[DFT (PBE)] PdAg3Au2Sn2 [Pm, monoclinic], -0.5% equibiaxial strain in (010): atomic volume = 18.8 Å^3/atom
[DFT (PBEsol)] VGe3 [Pm-3n, cubic]: atomic volume = 15.8 Å^3/atom
[rev-vdW-DF2] BN [Fmm2], at 1 GPa: atomic volume = 8.7 Å^3/atom [measured: BN (F-43m) at ambient pressure: volume 5.91 Å³/atom (diffraction)]
[DFT-LDA] Sb [Pm-3m, cubic]: atomic volume = 28.4 Å^3/atom [measured: volume 31.55 Å³/atom (diffraction)]
[DFT (PBEsol)] Cd2Mn3O5 [I4/mmm, tetragonal]: atomic volume = 11.8 Å^3/atom
[DFT (PBE)] Li2NbPO6 [R3, rhombohedral]: atomic volume = 9.9 Å^3/atom
[MACE-MPA-0+D3(BJ) (machine-learned potential)] W2Mo2S3Se5 [P3m1, trigonal], -3% equibiaxial strain in (0001): atomic volume = 18.7 Å^3/atom
[CHGNet 0.3.0 (machine-learned potential)] TiWO4 [Cmmm], +1.2% biaxial strain in the (001) plane (remark: doubtful: it relaxed to a cell whose proportions differ from the given one's by over 8%): atomic volume = 11.7 Å^3/atom
[PET-OMAD-S (machine-learned potential)] MgCd7Se3Te5 [Cm, monoclinic], [010] axis strained uniaxially by -0.5%: atomic volume = 31.6 Å^3/atom
[RPBE] RhNiAl2 [P4/mmm], -1.2% biaxial strain in the (001) plane: atomic volume = 13.1 Å^3/atom
[DFT (PBEsol)] Co6Ge2Si [P-6]: atomic volume = 11.1 Å^3/atom
[r²SCAN+rVV10] TiCrC2 [P4/mmm] (remark: doubtful): atomic volume = 9.2 Å^3/atom
[DFT (PBE)] Co3NiSi8 [R-3m, rhombohedral], +2% equibiaxial strain in (10-10): atomic volume = 13.2 Å^3/atom
[MACE-MPA-0+D3(BJ) (machine-learned potential)] ordered Cd0.25Zn0.75O [Cm, monoclinic], 46% unlike-species pairs, P1 ordering: atomic volume = 13.1 Å^3/atom
[PBE+D3] CaZn2P2 [P-3m1], -1.5% biaxial strain in the (11-20) plane: atomic volume = 18.4 Å^3/atom [measured: unstrained CaZn2P2 (P-3m1): volume 19.31 Å³/atom (diffraction)]
[PET-OMat-S (machine-learned potential)] PtPb2 [I4/mcm, tetragonal]: atomic volume = 24.5 Å^3/atom
[MACE-MPA-0 (machine-learned potential)] CaCu5-type YNi5, +2% equibiaxial strain in (0001): atomic volume = 14.0 Å^3/atom [measured: unstrained YNi5 (P6/mmm): volume 13.58 Å³/atom (diffraction)]
[DFT (PBEsol)] Pt3CoSi4 [P2_1/m, monoclinic], +1% equibiaxial strain in (010): atomic volume = 14.1 Å^3/atom
[SevenNet-l3i5 (machine-learned potential)] PdNi5Al6 [C2/m, monoclinic]: atomic volume = 12.5 Å^3/atom
[DFT (PBE)] Mg4Sn2SiGeO12 [R3, rhombohedral]: atomic volume = 10.4 Å^3/atom
[DFT (PBE)] Ba2NbSnO6 [P4/mmm, tetragonal]: atomic volume = 15.0 Å^3/atom
[GFN1-xTB (tight binding)] ZrMo2ReS8 [P3m1], -1.2% biaxial strain in the (0001) plane (remark: doubtful: it relaxed to a cell whose proportions differ from the given one's by over 8%): atomic volume = 18.1 Å^3/atom
[DFT (PBE)] willemite-II Si3N4: atomic volume = 9.9 Å^3/atom [measured: Si3N4 (P63/m): volume 10.39 Å³/atom (200 K, diffraction)]
[DFT-LDA] K2PtC2 [P-3m1]: atomic volume = 22.4 Å^3/atom